| Formula | Space group | Theory | Volume [Å³/atom] | observed |
|---|---|---|---|---|
| perovskite NO2SrTa | I4/mcm | HSE06 | 13 | - |
| Hf5AgSn3 | P63/mcm | r²SCAN+rVV10 | 21 | - |
| Rb2VO3 (rubidium vanadium oxide) | Cmce | r²SCAN+rVV10 | 19 | - |
| ReSeTe | F-43m | r²SCAN | 23 | - |
| ZrSi15S32 | I-4 | B3LYP | 25 | - |
| Ta2CrB6 | P6/mmm | r²SCAN+rVV10 | 9 | - |
| CsAlSe2 (cesium aluminum selenide) | C2/c | r²SCAN+rVV10 | 31 | - |
| Rb4OsO4 (rubidium osmium oxide) | C2/m | r²SCAN | 22 | - |
| Li5O5Sb | C2/m | r²SCAN+rVV10 | 10 | volume = 9.64 Å³/atom (diffraction) |
| HfCu2Al5 | I4/mmm | r²SCAN | 15 | - |
| Ba3Nd4O9 | Cc | r²SCAN | 17 | - |
| Sc3N2 (scandium nitride) | R-3m | r²SCAN | 14 | - |